Computed values

Formula & Symmetry & System & Method & Result & experiment \\
\hline
KMo$_{14}$Sb$_4$ & P4/mmm & - & r2SCAN & calculated band gap 0.0 eV & - \\
W$_2$Re$_3$O$_2$N$_8$H$_5$ & Cm & - & r²SCAN+rVV10 & magnetic moment per atom 0.0 μB/atom & - \\
Y9Rh4Pd23 & P4/mmm & - & r2SCAN & V/N 17 Å³/atom & - \\
NaAu$_3$Hf$_2$O$_6$ & C2/m & (11$\bar{1}$)-oriented surface & r2SCAN & surface energy γ 1.0 J m-2 & - \\
CoGa & P213 & - & PBEsol & V/N 12 Å³/atom & CoGa (Pm-3m): volume = 11.92 Å³/atom (diffraction) \\
WRu2Ir & P4/mmm & - & r2SCAN & magnetic moment per atom 0.0 μB/atom & - \\
Ni$_2$In$_2$Sn & P$\bar{3}$m1 & - & r2SCAN & formation energy from the elements -0.2 eV atom⁻¹ & - \\
ReCoSi & Pnma & - & r2SCAN & bulk elastic modulus 292 GPa & - \\